DFT results

DFT (r2SCAN) predicts that Li3Ga (Fm-3m) has a V/N of 15.9 A^3/atom.
DFT (PBE) predicts that marcasite FeTe2 (Pnnm) has a V/N of 21.4 A^3/atom. As measured, it has a volume of 21.44 Å³/atom (diffraction).
DFT (r2SCAN) gives Sr2NiIrO6 (I4/m) a V/N of 12.1 A^3/atom.
r2SCAN+rVV10 gives Cs2TlAsBr6 (Fm-3m) a V/N of 36.7 A^3/atom.
DFT (r2SCAN) gives NbFeCoZn (F-43m) a V/N of 13.2 A^3/atom.
r2SCAN+rVV10 gives Fr3SnBr5 (P6_3/mcm) a V/N of 40.7 A^3/atom.
DFT (r2SCAN) gives V2RhSb3 (R-3c) a V/N of 20.5 A^3/atom.
DFT (PBE) predicts that Ti4SiTe2 (I4/mcm) has a V/N of 18.7 A^3/atom.